{"formula": "orthorhombic AgNCO", "sg": "No. 63", "xc": "TPSSh", "theoretical Eg [eV]": 2.8, "experiment": "optical gap 4.0 eV (optical)"}
{"formula": "tetragonal zinc aluminum sulfide", "sg": "No. 111", "case": "on the lattice of ZnAl2Se4", "xc": "TASK", "theoretical Eg [eV]": 4.0, "experiment": "unstrained ZnAl2S4 (layered hexagonal): band gap 4.36 eV"}
{"formula": "SrRu2SiGe", "sg": "I4mm", "xc": "r²SCAN", "theoretical Eg [eV]": 0.0}
{"formula": "orthorhombic stannous oxide", "sg": "No. 29", "xc": "HSE", "theoretical Eg [eV]": 2.3, "experiment": "SnO (P4/nmm): band gap 0.7 eV (indirect, optical absorption)"}
{"formula": "cubic SrPd7", "sg": "No. 225", "xc": "HSE", "theoretical Eg [eV]": 0.0}
{"formula": "SrAl2S2Se2", "sg": "Cccm", "xc": "HSE", "theoretical Eg [eV]": 4.4}
{"formula": "Ni8Li3Cu", "sg": "P-3m1", "xc": "GGA-PBEsol", "theoretical Eg [eV]": 0.0}
{"formula": "orthorhombic B3P2N", "sg": "No. 63", "xc": "r2SCAN50", "remark": "doubtful: the cells may differ in a second way, such as a distortion that only some of them made, so their differences needn't come from the stated change", "theoretical Eg [eV]": 2.1}